crystal & space group & system & experiment & functional & volume [Å³/atom] \\
\hline
rhombohedral nickel oxide & R-3m & - & NiO (Fm-3m): volume = 9.12 Å³/atom (diffraction) & CHGNet 0.3.0 (machine-learned potential) & 9.4 \\
tetragonal Ti$_{4}$CN$_{2}$ & I4/mmm & - & - & PET-MAD-S 1.6 (machine-learned potential) & 11.0 \\
TiNi austenite & - & - & TiNi (P21/m): volume = 13.70 Å³/atom (diffraction) & r2SCAN & 13.4 \\
Sc7YN8 & C2/m & - & - & PET-OMat-S (machine-learned potential) & 11.9 \\
hexagonal silver chloride & P6$_{3}$/mmc & - & AgCl (Fm-3m): volume = 21.33 Å³/atom (diffraction) & r2SCAN & 25.3 \\
orthorhombic ordered Hf$_{0.5}$Zr$_{0.5}$SiO$_{4}$ & Amm2 & - & - & MACE-MPA-0 (machine-learned potential) & 11.9 \\
hexagonal TiNbAlC (titanium niobium aluminum carbide) & P-6m2 & - & - & PET-MAD-S 1.6 (machine-learned potential) & 14.1 \\
ZnS & P63/mmc & - & ZnS (16-layer polytype, P63mc): volume = 19.78 Å³/atom (diffraction) & PET-MAD-S 1.6 (machine-learned potential) & 16.4 \\
CuZrMoO6 & P42nm & - & - & PBEsol & 11.4 \\
orthorhombic Ta$_{2}$AlGe (tantalum aluminum germanide) & Immm & - & - & r2SCAN & 16.6 \\
orthorhombic hafnium monosilicide & Cmmm & - & HfSi (Pnma): volume = 16.97 Å³/atom (diffraction) & RPBE & 18.1 \\
Pb2ZrHfO6 & P4mm & -0.5% biaxial strain in the (001) plane & - & PBE & 14.7 \\
hexagonal B$_{2}$NP & P-6m2 & - & - & rev-vdW-DF2 & 12.3 \\
BaSr2O3 & P-3m1 & P3m1 order with 17% unlike pairs & - & SevenNet-l3i5 (machine-learned potential) & 19.1 \\
LiMn4O8 & R-3m & -1% uniaxial strain along [0001] & unstrained LiMn4O8 (P213): volume = 10.42 Å³/atom (293 K, diffraction) & PBEsol & 10.5 \\
tetragonal ZnCu$_{2}$GeTe$_{4}$ & I-42m & - & - & r2SCAN & 27.2 \\